At the PET-OMat-S (machine-learned potential) level, Cu3Bi [#225] shows a lowest optical phonon at the zone centre (negative if imaginary) of 74.86 cm⁻¹. At the PBE level, In3P2As [#44] shows a lowest optical phonon at the zone centre (negative if imaginary) of 56.13 cm⁻¹. According to PBEsol+U, FePI [#31] has a lowest optical phonon at the zone centre (negative if imaginary) of 118.0 cm⁻¹. At the SevenNet-l3i5 (machine-learned potential) level, LiRh [#187] (-3% biaxial strain in (0001), no Poisson relaxation) shows a lowest optical phonon at the zone centre (negative if imaginary) of 109.8 cm⁻¹. At the PET-OMAD-S (machine-learned potential) level, TaWMo2N4 [#25] shows a lowest optical phonon at the zone centre (negative if imaginary) of 115.7 cm⁻¹. According to PET-OMAD-S+D3(BJ) (machine-learned potential), indium monosulfide (InS) [#194] has a lowest optical phonon at the zone centre (negative if imaginary) of 24.06 cm⁻¹. According to PET-OMat-S (machine-learned potential), SnGeSi6 [R3m] has a lowest optical phonon at the zone centre (negative if imaginary) of 86.73 cm⁻¹. When Si3N4 (P63/m) is measured, the electronic permittivity is 4. According to PBE, β-Si3N4 [P63/m] has a lowest optical phonon at the zone centre (negative if imaginary) of 176.8 cm⁻¹ and a mean electronic relative permittivity of 4.267.